First-principles data

Compound  Symmetry  System  Method  Remark  Result  experimental value
Bi2Ga (100)  I4/mmm, No. 139  film 9.3 angstroms in thickness  DFT-HSE06  -  work function φ 4.1 eV  -
NiFeCaSi2  I-4m2, No. 119  Mo_Fe, site fraction 1/5  mBEEF  doubtful: it includes the strain energy of another functional's geometry  ΔE_sub 0.5 eV  -
Al4Cu5Ni  Cm, No. 8  Al_Cu[0] (next to 6 Al, 4 Cu and 2 Ni), 30-atom cell, μi = μi(pure element)  AM05  doubtful: it includes the strain energy of another functional's geometry  formation energy 0.2 eV  -
NiSrBaSbO6  F-43m, No. 216  -  DFT-r2SCAN  -  elastic Debye temperature θD 545.2 K  -
MnO  R-3m  under -3.6% of biaxial strain in the (0001) plane  DFT-PBEsol  -  max. atomic spin moment ms 4.248 Bohr magnetons  unstrained MnO (R-3m): ordered moment = 4.61 μB (for Mn, 2 K, neutron powder diffraction)
NbAg3Se2Te2  Cmm2, No. 35  Zn_Ag (site 2 of 2), site fraction 1/12  PBEsol+DMFT  -  long-time d-shell moment in the paramagnet (maximum over sites) 0.411 Bohr magnetons; maximum equal-time d-shell moment 1.740 Bohr magnetons  -
Cd2I3Br  Pm  -  r2SCAN+D3(BJ)  -  mean atomic volume 35 Å^3/atom  -
trirutile VTa2O6  -  -  BEEF-vdW  not the ground state  max. atomic spin moment ms 2.387 Bohr magnetons  -
HgO  P3221  Ir substituting for Hg, 1 in 12  DFT-r2SCAN  -  total magnetization of the cell 1.042 Bohr magnetons; max. atomic spin moment ms 0.605 Bohr magnetons  -
Pd7Te  Fm-3m, No. 225  V_Pd[0] (next to 12 Pd), 32-atom supercell, Te-rich conditions  SG4  -  formation energy 1.5 eV  -
Cd6S2Se3Te  P31m, No. 157  -  DFT-PBEsol  -  lowest zone-centre optic mode frequency (negative when imaginary) 34.12 cm^-1  -
InZnCa  P31m, No. 157  V_Zn[0], 27-atom cell, μi = μi(pure element)  PET-OMAD-S (machine-learned potential)  -  formation energy 1.0 eV  -
NbFeNi2  I4/mmm  -  PBEsol+DMFT  -  long-time d-shell moment in the paramagnet (maximum over sites) 1.105 Bohr magnetons; maximum equal-time d-shell moment 2.003 Bohr magnetons; QP mass enhancement 2.165  -
Sn2Co3  R-3m, No. 166  V_Sn[0] (6-fold site), 30-atom supercell  r2SCAN+rVV10  -  electronic density of states near the Fermi level (within about 0.4 eV) 0.639 states/eV per atom; spin polarization near the Fermi level -34.81 %; total magnetization of the cell 27.04 Bohr magnetons; max. atomic spin moment ms 1.625 Bohr magnetons  -
Zr4MgN5  I4/m, No. 87  H_N (next to 2 Mg and 4 Zr), site fraction 1/15  BEEF-vdW  -  electronic density of states near the Fermi level (within about 0.4 eV) 0.261 states/eV per atom  -
Pt2La2Ca (101)  P4/mbm, No. 127  film 14.4 angstroms in thickness  DFT-r2SCAN  -  mean NN distance 2.940 Å; geometric slab thickness excluding atomic radii 13.38 Å; closest atom–atom distance 2.793 Å  -